Simulation summary

Ge2 Pb1 Si7 (space group R3m); DFT-PBEsol; volume 22.1 Å³ per atom
TiRu3RhAl3 (space group Amm2); MACE-MPA-0 (machine-learned potential); volume 13.9 Å³ per atom
O4 W1 Zn2 (space group C2/c); DFT (LDA); volume 12.9 Å³ per atom
Ga1 In4 Sb5 (space group Imm2); PET-OMAD-S+D3(BJ) (machine-learned potential); volume 32.1 Å³ per atom
Ni1 Ti2 (space group I4/mmm); r2SCAN+rVV10; volume 14.3 Å³ per atom; vs experiment: Ni1 Ti2 (Fd-3m): volume = 15.11 Å³/atom (diffraction)
Hg1 Te1 (space group F-43m), under 8 GPa; BLYP; volume 33.3 Å³ per atom; vs experiment: Hg1 Te1 (F-43m) at ambient pressure: volume = 33.85 Å³/atom (diffraction)
C5 Mo2 Si3 (space group R3m), +2% biaxial strain parallel to (0001); HISS; volume 11.3 Å³ per atom
As1 Cu1 Ga2 Se2 (space group I-4m2); DFT (LDA); volume 21.5 Å³ per atom